Simulation summary

According to GGA-PBEsol, KInCl3 (R3) (-0.5% biaxial strain in the (0001) plane) has an energy relative to the unstrained structure of 0.115 meV atom⁻¹ and a mean in-plane stress σ∥ (positive = tensile) of -0.118 GPa.
At the HSE level, KAgC2 (P42/mmc) shows a theoretical density of 2.702 g/cc, a mean NN distance of 1.945 angstrom, an a-axis lattice constant of 5.254 angstrom, a cell length c of 7.614 angstrom and a mean distance between the silver site and the 2 closest atoms of 2.010 angstrom.
At the HISS+SOC level, rock-salt GaTe (Fm-3m) (-1% uniaxial strain along [111]) shows a computed band gap Eg of 0.00 eV. Experimentally, unstrained GaTe (monoclinic layered, C2/m) has a band gap of 1.66 eV (photoluminescence).
At the r²SCAN+D3(BJ)-ATM level, BeAg2GeS4 (I-4) (+3.38% shear strain between [110] and [001]) shows an average electronic part of the relative permittivity of 6.461 and a n∞ (orientational average) of 2.542.